Computed values

Crystal & Symmetry & System & Theory & Remark & Enthalpy of formation [eV/atom] & expt. \\
\hline
CdPbSe2 & P-6m2 & - & MACE-MPA-0 (machine-learned potential) & doubtful: it includes the strain energy of another functional's geometry & -0.38 & - \\
NbRuMo2 & Fm-3m & - & PET-OMat-S (machine-learned potential) & - & 0.10 & - \\
HfSiO4 & F-43m & - & AM05 & - & -2.96 & HfSiO4 (I41/amd): formation enthalpy -2050 kJ/mol, or -3.542 eV/atom (powder, 298 K, drop solution calorimetry) \\
YFeO3 & R3c & - & PBE & - & -2.41 & - \\
Sr2NbSnO6 & P4/mmm & - & r²SCAN & doubtful: it includes the strain energy of another functional's geometry & -2.73 & - \\
Hg2AsBr & P3m1 & - & PBEsol & - & -0.11 & - \\
GaAlN2 & R3m & R3m order with 25% unlike pairs & PBEsol & - & -1.01 & - \\
W2PtS4Se2 & Cm & - & PET-OMat-S (machine-learned potential) & doubtful: it includes the strain energy of another functional's geometry & -0.43 & - \\